DFT results

Na2TlSbSe4 [I-42m] | r2SCAN-L | theoretical direct gap Eg,dir 1.743 eV
HfZrSnS6 [R3], at 2 GPa | DSH | theoretical direct gap Eg,dir 2.042 eV
ordered In0.6Ga0.2Al0.2P [Cm] | LDA | theoretical direct gap Eg,dir 0.958 eV
ordered AlAs0.5Sb0.5 [R3m], +0.5% [11-20] uniaxial strain | MGGAC | theoretical direct gap Eg,dir 1.701 eV
AsSeCl [P21/m] | CAM-B3LYP | theoretical direct gap Eg,dir 3.921 eV
Sr2Ag2AsPO8 [Amm2] | PBEsol | theoretical direct gap Eg,dir 2.374 eV
chalcopyrite AlAgSe2 [I-42d] | HLE16 | theoretical direct gap Eg,dir 2.493 eV; vs measured: band gap 2.55 eV
InSbSSe2 [P3m1], +1.5% shear strain between [11-20] and [1-100] | HSE06+D3(BJ) | theoretical direct gap Eg,dir 0.726 eV | E_strained − E_unstrained 0.447 meV atom⁻¹ | shear stress τ 0.393 GPa
RbCdGaBr6 (rubidium cadmium gallium bromide) [P312] | r²SCAN | theoretical direct gap Eg,dir 2.985 eV
CaB2O4 [Cccm] | r2SCAN+rVV10 | theoretical direct gap Eg,dir 6.065 eV
Ca2SSe [R3m], on the lattice of Sr2SSe | HSE06 | theoretical direct gap Eg,dir 3.314 eV
Al3BN2P2 [P-4m2], +2.4% isotropic strain within the (001) plane | HSE06 | theoretical direct gap Eg,dir 1.444 eV | E_strained − E_unstrained 10.51 meV atom⁻¹ | average in-plane stress (σxx + σyy)/2 (tensile > 0) 5.340 GPa
ordered Mg0.25Hg0.5Zn0.25Te [P3m1] | evGW0@r2SCAN | theoretical direct gap Eg,dir 0.888 eV
Al6PAs2Sb3 [P3m1], +1.5% isotropic strain within the (0001) plane | M05 | theoretical direct gap Eg,dir 1.494 eV
ZrTeHBr [R3m], at the lattice parameters of ZrTeHI | HSE06+D3 | theoretical direct gap Eg,dir 2.478 eV
1T-SnSe2 [P-3m1], +3.38% shear strain between [11-20] and [0001] | r2SCAN+rVV10 | theoretical direct gap Eg,dir 1.448 eV; vs measured: unstrained SnSe2 (P-3m1): smallest direct gap 1.62 eV (optical measurement)
27R-SiC [R3m], -2% [0001] uniaxial strain | HSE06 | theoretical direct gap Eg,dir 4.218 eV; vs measured: unstrained SiC (3C, F-43m): smallest direct gap 5.8 eV (X5v-X1c critical point transition, assigned with band calculation, reflectivity)
In2Ga2S5Se [C2], -1.5% uniaxial strain along [100] | HSE06 | theoretical direct gap Eg,dir 1.118 eV | E_strained − E_unstrained 1.256 meV atom⁻¹ | tension-positive uniaxial stress -1.326 GPa
ZnGeIn4O8 [R3m] | HISS | theoretical direct gap Eg,dir 1.990 eV
AgHg2AlS4 [I-42m] | DD-r2SCANH | theoretical direct gap Eg,dir 1.757 eV
cubic antiperovskite SnCa3O, -3% [111] uniaxial strain | HSE06 | theoretical direct gap Eg,dir 0.376 eV | E_strained − E_unstrained 8.421 meV atom⁻¹ | tension-positive uniaxial stress -4.053 GPa
BaScCuTe3 (barium scandium copper telluride) [Cmcm] | AM05 | theoretical direct gap Eg,dir 0.503 eV
In2CuPSe2 [I-4m2], P = 2 GPa | HSE06 | theoretical direct gap Eg,dir 0.944 eV
Sr3Bi2Se6 (strontium bismuth selenide) [R-3m] | vdW-DF-cx | theoretical direct gap Eg,dir 0.657 eV